Simulation summary

Task: estimate the GGA-PBE result for Co3Al2C (space group #212).
Answer: length of lattice vector a 6.289 Å

Task: estimate the GGA-PBEsol result for ordered Sn0.2Si0.3Ge0.5 (space group #160) (remark: doubtful: it includes the strain energy of another functional's geometry).
Answer: heat of formation 0.1 eV atom⁻¹

Q: What does PBE+D3 give for ordered In0.5GaAl0.5O3 (space group #8)?
A: The average volume per atom is 11 A^3/atom.

Q: What does GGA-PBE give for AgLaTa2O7 (space group P4/mmm)?
A: The computed energy band gap is 1.9 eV.

Q: What does optB86b-vdW give for ordered W0.5Mo0.5S3 (space group #38)?
A: The density of states within about 0.2 eV of the Fermi energy is 0.339 states/eV per atom.

Task: estimate the r²SCAN result for LaB2 (space group #191) (+3% biaxial strain in the (11-20) plane) (remark: doubtful).
Answer: E_strained − E_unstrained 4.264 meV per atom

Task: estimate the GGA-PBEsol result for Ge2Bi2SeTe4 (space group Cm) (+3% biaxial strain in the (001) plane, other dimensions held).
Answer: computed direct band gap 0.279 eV

Task: estimate the GLLB-SC result for B3NP2 (space group #44).
Answer: electron effective mass m* 0.36 m_e

Task: estimate the PET-OMAD-S (machine-learned potential) result for PdAgCuIn (space group P3m1).
Answer: single-crystal elastic constant C44 43.04 GPa, ν_VRH 0.377, longitudinal acoustic velocity (polycrystalline average) 3.937 km/s, S-wave velocity of the polycrystalline material 1.751 km/s and Debye temperature (elastic) 232.7 K

Q: What does PET-OMat-S (machine-learned potential) give for CoNi3Si8 (space group #47) (-1.5% biaxial strain in the (001) plane)?
A: The E_strained − E_unstrained is 4.082 meV per atom and the ⟨σ∥⟩ (tension positive) is -3.433 GPa.

Task: estimate the optB88-vdW result for CoNi6Cu (space group #123) (+1.6% uniaxial strain along [001]).
Answer: magnetic moment 0.6 Bohr magnetons per atom

Q: What does GGA-PBEsol give for FeGeSi (space group #65)?
A: The largest Fe–ligand distance in the first coordination shell is 2.520 Å.

Q: What does PET-OMAD-S (machine-learned potential) give for HfTiSi2 (space group P21/m) (-1.6% uniaxial strain along [100])?
A: The E_strained − E_unstrained is 3.428 meV per atom and the uniaxial tensile stress (negative in compression) is -4.464 GPa.

Q: What does RPBE give for Li2AgSn (space group #216) (at 20 GPa)?
A: The density of states within about 0.2 eV of the Fermi energy is 0.205 states/eV per atom and the average electron speed at the Fermi level is 11.85 10⁵ m/s.

Q: What does GGA-PBEsol give for LuPdIn (space group #189) (-2% biaxial strain in the (0001) plane)?
A: The density of states within about 0.2 eV of the Fermi energy is 0.630 states/eV per atom and the ⟨σ∥⟩ (tension positive) is -2.526 GPa.

Task: estimate the GGA-PBE result for Sr2GaTaO6 (space group #225) (+2% biaxial strain in the (110) plane).
Answer: average volume per atom 13 A^3/atom
In the lab, unstrained Sr2GaTaO6 (I4/m) shows a volume of 12.27 Å³/atom (298 K, diffraction).